Calculated properties

When MnFeCoGe (manganese iron cobalt germanide) in F-43m, no. 216 is calculated with PBE, the maximum local magnetic moment is 2.65 μB, the saturation magnetization is 1.01 T, the spin polarization ratio at the Fermi energy (absolute value) is 90 % and the magnetic energy difference ΔE = E_other − E_FM (lowest-energy other order) is 57 meV per magnetic atom. Experimentally, MnFeCoGe (F-43m) has a saturation moment per atom of 1.05 μB (polycrystal, 3 K, vibrating sample magnetometry).
We ran HSE06 on MnSO4 in Pmn2_1, no. 31 and found that its HSE06 band gap is 6.11 eV.